At the MEAM (force field) level, tetragonal Fe-Co-Ni compound FeCo$_{4}$Ni$_{3}$ (P-4m2) shows an incompressibility of 198 GPa. At the PET-OMat-S (machine-learned potential) level, PtCoSi2 (Pmc21) (-2.4% uniaxial strain along [100]) shows a cell volume per atom of 13 Å³/atom. At the SevenNet-l3i5 (machine-learned potential) level, hexagonal magnesium gallium oxide (Mg$_{4}$Ga$_{2}$O$_{7}$) (P6$_{3}$/mmc) (remark: without LO-TO splitting) shows a highest-frequency Γ mode without LO–TO splitting of 645 cm⁻¹. At the PBE level, trigonal ordered Cd$_{0.5}$Hg$_{0.25}$Zn$_{0.25}$Se (P3m1) shows a shear modulus (VRH average) of 15.56 GPa, a Young's modulus (Voigt–Reuss–Hill average) of 41.96 GPa, an elastic stiffness constant C$_{11}$ of 65.72 GPa, an elastic stiffness constant C$_{12}$ of 36.86 GPa, an elastic stiffness constant C$_{13}$ of 31.59 GPa and an elastic stiffness constant C$_{33}$ of 83.42 GPa. According to r2SCAN, cubic Hf-Co compound HfCo$_{2}$ (Fd-3m) has a total DOS at the Fermi energy of 0.423 states/eV per atom, an electron spin polarization in an energy window around E$_{F}$ of 12.29 % and a largest single-site spin moment (m$_{max}$) of 1.287 μB. According to rev-vdW-DF2, hexagonal ordered GaTe$_{0.5}$Se$_{0.5}$ (P6$_{3}$mc) has a cell volume per atom of 28 Å³/atom. According to LDA, trigonal ordered In$_{0.5}$Ga$_{0.5}$P (P3m1) (uniaxial [0001] strain of +0.8%) has a mean transverse normal strain of -0.166 %. According to PBE, Pr2NiB10 (Pbam) has an a-axis length of 5.648 Å, a unit cell dimension b of 11.26 Å and a lattice parameter c of 4.208 Å. According to PBE, tetragonal LiO$_{4}$I (I4$_{1}$/a) has a mean NN distance of 1.843 Å and an a-axis length of 4.711 Å. According to PBE+D3(BJ), hexagonal MoSSe (P6$_{3}$mc) (uniaxial [1-100] strain of +1.6%) (remark: doubtful) has an electron band mass of 0.58 m_e. At the LDA level, hcp Ru (P63/mmc) (at 6 GPa) shows a cell volume per atom of 13 Å³/atom. As measured, Ru (P63/mmc) at ambient pressure has a volume of 13.57 Å³/atom (diffraction). According to PBE, tetragonal SnCO$_{4}$ (P4/nbm) has a formation energy per atom of -0.9 eV per atom. At the PET-MAD-S 1.6 (machine-learned potential) level, trigonal InAl$_{5}$As$_{2}$Sb$_{4}$ (P3m1) shows a cell volume per atom of 28 Å³/atom. According to PBEsol, orthorhombic lithium manganese fluoride (Li$_{2}$MnF$_{4}$) (Cmmm) ((001)-plane biaxial strain: +1%) has a magnetization M of 0.7 Bohr magnetons per atom. According to PBEsol, rhombohedral GeS (R3m) ((0001)-plane biaxial strain: -3%) has a cell volume per atom of 19 Å³/atom. Experiment gives unstrained GeS (Pnma) a volume of 20.48 Å³/atom (diffraction). According to PBE, rhombohedral Cr-Ni-Pt-Cd compound CrNiPt$_{2}$Cd$_{2}$ (R3m) (remark: not the ground state) has a density of states within about 0.2 eV of the Fermi energy of 1.013 states/eV per atom, an electron spin polarization in an energy window around E$_{F}$ of 14.56 % and a largest single-site spin moment (m$_{max}$) of 3.292 μB. According to PBE+D3(BJ), orthorhombic CdBeH$_{2}$F$_{2}$ (Cmmm) (remark: doubtful) has an electron band mass of 0.38 m_e. According to PBE+D4, tetragonal copper silver chloride (CuAgCl$_{2}$) (P-4m2) (at 2 gigapascals) has a cell volume per atom of 21 Å³/atom. According to LDA, monoclinic Sc$_{2}$GeSiO$_{7}$ (Cm) (cell parameters taken from In$_{2}$GeSiO$_{7}$) has an electron band mass of 2.16 m_e. According to PBE0@PBE, rhombohedral ordered Ga$_{0.5}$Al$_{0.5}$Sb (R3m) ([1-100], [11-20] shear strain component = +2.25%) has a calculated E$_{gap}$ of 1.4 eV. At the PET-MAD-S 1.6 (machine-learned potential) level, Li8SiGeO8 (Amm2) (+1% uniaxial strain along [010]) shows an E$_{strained}$ − E$_{unstrained}$ of 0.429 meV/atom and a σ$_{uniaxial}$ (tensile > 0) of 1.463 GPa. At the PBE+D3(BJ) level, hexagonal niobium molybdenum sulfide (NbMoS$_{4}$) (P-6m2) ((0001)-plane biaxial strain: +1.5%) shows an a-axis length of 3.274 Å, a lattice parameter c of 11.94 Å, a volumetric mass density of 4.752 g/cm^3, a mean NN distance of 2.445 Å, a shortest S–neighbor distance in the first coordination shell of 2.428 Å and a distance from S to its farthest first-shell neighbor of 2.462 Å. According to r2SCAN, tetragonal Cu$_{3}$PTe$_{4}$ (I-42m) ((100)-plane biaxial strain: +2%) has a density of states within about 0.2 eV of the Fermi energy of 0.171 states/eV per atom, an E$_{strained}$ − E$_{unstrained}$ of 4.342 meV/atom and an average in-plane normal stress (+ tensile, − compressive) of 1.367 GPa. According to MACE-MPA-0+D3(BJ) (machine-learned potential), monoclinic MgGe$_{3}$O$_{7}$ (C2) has a lowest zone-center optical phonon frequency (negative if imaginary) of -122.8 cm⁻¹.